First-principles data

Q: What does r2SCAN+D3(BJ) give for a free-standing 2D crystal of PbHgTe2 (180°-twisted bilayer, Te-on-Te stacking)?
A: The binding energy of the two layers is 0.145 J/m².

Task: estimate the PBE+D3 result for a free-standing 2D crystal of Sb2SeTe2 (bilayer, parallel stacking, Te over Se) (remark: doubtful).
Answer: ionization energy 5.29 eV

Q: What does PBEsol give for InGa2N2Sb [Imm2, orthorhombic]?
A: The lattice constant a is 3.185 Å, the lattice constant b is 12.17 Å, the lattice constant c is 5.262 Å, the density is 6.577 g/cm³, the mean distance to the nearest neighbour is 2.155 Å and the mean distance from Ga to its 3 nearest neighbours is 1.921 Å.

Q: What does r2SCAN+D3(BJ)+SOC give for a free-standing 2D crystal of platinum disulfide (parallel-stacked bilayer, S on top of S)?
A: The calculated smallest direct gap is 1.801 eV.

Task: estimate the PBEsol result for Cu4O2SeS [P2, monoclinic] (superlattice, 1/1 stacking).
Answer: density 5.809 g/cm³, mean distance to the nearest neighbour 2.039 Å, lattice constant a 4.464 Å, lattice constant b 4.456 Å, lattice constant c 5.712 Å and β of the conventional cell 91.55 °

Q: What does PBEsol give for ordered Ba0.5Sr0.5Mo0.5W0.5O3 [P4/mmm, tetragonal] (superlattice, 2/2 stacking)?
A: The density of states within about 0.4 eV of the Fermi level is 0.353 states/eV per atom.

Task: estimate the r2SCAN result for Ni2SnBi [P-3m1, trigonal] (superlattice, 2/2 stacking).
Answer: density of states within about 0.4 eV of the Fermi level 0.519 states/eV per atom

Q: What does PBEsol give for LaCeCl6 [P-6, hexagonal]?
A: The largest spin moment on one atom is 0.946 μB.

Q: What does LDA give for YInN2 [R-3m, rhombohedral]?
A: The mean electron mass is 0.20 m_e.

Task: estimate the PBE result for MgVAs2 [P63/mmc].
Answer: density of states within about 0.4 eV of the Fermi level 0.403 states/eV per atom, spin polarisation near the Fermi level -13.39 % and largest spin moment on one atom 0.833 μB

Task: estimate the PBE result for Cd3SSeTe [Cm].
Answer: volume 30.5 Å³/atom

Task: estimate the PBEsol+D3(BJ) result for CuAu-ordered GaP0.5As0.5.
Answer: calculated band gap 1.10 eV
In experiments on GaP0.5As0.5 (alloy, F-43m), the band gap is 2.0 eV (300 K).

Task: estimate the r2SCAN result for NbCrAlC [P63mc, hexagonal].
Answer: density of states within about 0.4 eV of the Fermi level 0.519 states/eV per atom

Q: What does PET-OMAD-S+D3(BJ) (machine-learned potential) give for ZnSiS3 [Cc]?
A: The energy of formation is -0.76 eV/atom.

Q: What does PBEsol give for a free-standing 2D crystal of HfSSe (180°-twisted bilayer, S-on-S stacking) (remark: doubtful)?
A: The electron affinity is 5.19 eV.

Q: What does PBEsol give for Mn2FeCoPt2Ni2 [P4mm, tetragonal] (superlattice, 2/2 stacking)?
A: The density of states within about 0.4 eV of the Fermi level is 1.076 states/eV per atom, the spin polarisation near the Fermi level is -33.20 % and the largest spin moment on one atom is 3.400 μB.